crystal, symmetry, system, method, remark, result, measured
Nb8C3N5, Pmmm, -, PET-MAD-S 1.6 (machine-learned potential), -, formation energy -1.0 eV/atom, -
Cu1 O2 Pb1, P4mm, -, LDA, -, formation energy -0.9 eV/atom, -
Fe1 Ru1, Pm-3m, -1% biaxial strain parallel to (001), RPBE, -, theoretical band gap 0.0 eV, -
Ge1 O8 Si3, Cmmm, +0.5% biaxial strain parallel to (001), MACE-MPA-0 (machine-learned potential), -, "energy relative to the unstrained cell 0.550 meV/atom; mean in-plane stress, positive in tension 2.064 GPa", -
ThGeO4, I41/a, -, LDA, -, volume 12 Å³/atom, ThGeO4 (I41/amd): volume 14.24 Å³/atom (diffraction)
Ag1 Na1 Nb2 O6, R3, -, PBE, doubtful: it includes the strain energy of another functional's geometry, formation energy -2.1 eV/atom, -
wurtzite InP, -, uniaxial strain ∥ [0001]: +1.5%, r2SCAN, -, "hole mass (harmonic mean over directions) 0.192 m_e; energy relative to the unstrained cell 2.175 meV/atom; uniaxial stress, positive in tension 1.792 GPa", "InP (P63mc): hole mass 0.25 m_e (nanostructure, in the basal plane, magneto-photoluminescence up to 29 T)"
Y2TaAsO8, Cm, -, LDA, doubtful: it includes the strain energy of another functional's geometry, formation energy -3.1 eV/atom, -
Zr3W3Al2C4, P3m1, -, optB86b-vdW, -, formation energy -0.5 eV/atom, -
Ag1 La1 Pb5, P4/mmm, +1.5% biaxial strain parallel to (001), PET-OMAD-S (machine-learned potential), -, "energy relative to the unstrained cell 1.362 meV/atom; mean in-plane stress, positive in tension 0.493 GPa", -
Nb2 Ta1, Fmmm, "(001) plane strained biaxially by -2.4%, remaining dimensions unchanged", PBE, -, mean distance to the nearest neighbour 2.805 Å; shortest distance from Nb to its first shell of neighbours 2.805 Å; longest distance from Nb to its first shell of neighbours 2.848 Å, -
Cr4 Nb1 Ta1, F-43m, -, PBEsol, -, volume 13 Å³/atom, -
O5 Ta1 V1, Pm, pressurized to 5 GPa, r2SCAN, doubtful, mean electron effective mass 0.89 m_e, -
Cs2 Ge1 I6 Pb1, Fm-3m, -, PET-OMat-S+D3(BJ) (machine-learned potential), -, volume 45 Å³/atom, -
ZrMoSiGe, Pmmm, at 6 GPa, r2SCAN, -, lattice constant a 3.500 Å; lattice constant b 3.972 Å; lattice constant c 4.591 Å; density 7.489 g/cm³; mean distance to the nearest neighbour 2.647 Å; shortest distance from Mo to its first shell of neighbours 2.647 Å, -
rock-salt NaH, -, -, PBE, -, mean electronic relative permittivity 3.131, -
Bi1 Ge1 Sb1 Te4, R-3m, -, rVV10, without LO-TO splitting, highest zone-center phonon frequency 156 cm-1, -
C2 Hf2 N3 Ti3, R3m, +2.4% biaxial strain parallel to (0001), r2SCAN, -, "density of states within about 0.2 eV of the Fermi level 0.280 states/eV per atom; energy relative to the unstrained cell 22.13 meV/atom; mean in-plane stress, positive in tension 13.43 GPa", -
S1 Se1 Sn1, R3m, "+1.6% [1-100] uniaxial strain, lateral dimensions fixed", PBEsol, -, mean distance to the nearest neighbour 2.625 Å; shortest distance from Sn to its first shell of neighbours 2.576 Å; longest distance from Sn to its first shell of neighbours 2.716 Å, -
tetragonal LiInO2, -, -3% biaxial strain parallel to (001), PBEsol, -, "hole mass (harmonic mean over directions) 0.907 m_e; energy relative to the unstrained cell 14.37 meV/atom; mean in-plane stress, positive in tension -6.824 GPa", -
fcc Fe, Fm-3m, -, PBE, -, density of states within about 0.2 eV of the Fermi level 1.469 states/eV per atom; mean Fermi velocity 3.754 10⁵ m/s; spin polarisation near the Fermi level 13.95 %; largest spin moment on one atom 1.027 μB, "ordered moment 0.7 μB (γ (fcc), for Fe, approximate, metastable γ-Fe at low temperature)"
Al1 C1 Hf1 V1, P3m1, "ordering with P3m1 symmetry, 50% of pairs unlike", MACE-MPA-0 (machine-learned potential), -, bulk modulus 148 GPa, -
Bi1 I1 Mg1 Zn1, P3m1, -, LDA, without LO-TO splitting, highest zone-center phonon frequency 292 cm-1, -
fluorite CdF2, -, uniaxial strain ∥ [110]: -1.5%, WC, -, mean electron effective mass 0.37 m_e, unstrained CdF2 (Fm-3m): electron mass 0.4 m_e
Al4 As7 Ga3, R3m, "ordering with R3m symmetry, 14% of pairs unlike", WC, doubtful: it includes the strain energy of another functional's geometry, energy relative to the R3m order with 29% unlike pairs -0.954 meV/atom, -
Pb1 Si3 Sn6, Cm, -, r2SCAN, -, density of states within about 0.2 eV of the Fermi level 0.018 states/eV per atom, -
Co1 Fe1 Ni2, F-43m, -, MACE-MPA-0 (machine-learned potential), without LO-TO splitting, highest zone-center phonon frequency 230 cm-1, -
S5 Ta3 Te1, -, "isolated sheet, +2% in-plane biaxial strain", PBE, -, mean distance to the nearest neighbour 2.486 Å; height between the outermost atoms 3.436 Å; shortest distance from Ta to its first shell of neighbours 2.380 Å; longest distance from Ta to its first shell of neighbours 2.622 Å, -
C1 Ge1 Si2, P-4m2, -1% biaxial strain parallel to (001), LDA, -, volume 14 Å³/atom, -
Mn2 N2 Ni3 Pd3, P4mm, -, PBE, -, volume 13 Å³/atom, -
RuCo2NiSi8, R3m, -2% uniaxial strain along [0001], PBE, -, theoretical band gap 0.0 eV, -
Mo1 W1, Cmmm, -1.5% biaxial strain parallel to (010), PW91, doubtful, energy relative to the unstrained cell 10.78 meV/atom, -